DFT results

crystal; space group; system; theory; remark; result; measured
triclinic Zn11CoMg; P-1; neutral Zn vacancy (next to 1 Co, 1 Mg and 12 Zn), 26-atom cell; DFT (PBEsol); doubtful: a label or description may not fit the structure that was computed; average DOS within approximately ±0.4 eV of the Fermi level 0.337 states/eV per atom; -
trigonal TiW2Si2C5; P3m1; neutral W vacancy (site 1 of 2), 40-atom cell, from the pure elements; HSE06 hybrid DFT; doubtful: it includes the strain energy of another functional's geometry; energy of formation 2.02 eV; -
Bi4Si3O12; I-43d; Zn substituting for Si, 1 in 6; HSE06 hybrid DFT; -; "calculated maximum bandgap in the neighbourhood of the Fermi energy 4.400 eV; calculated gap between the highest occupied and lowest unoccupied levels 0.302 eV; total spin magnetic moment of the cell 2 μB; max. atomic spin moment ms 0.148 μB"; undoped Bi4Si3O12 (I-43d): optical gap = 4.35 eV (single crystal, transmission cut-off wavelength)
tetragonal Al3CuRu2; P4/nmm; neutral Al vacancy (8-fold site), 24-atom cell; HSE12; -; average DOS within approximately ±0.4 eV of the Fermi level 0.224 states/eV per atom; -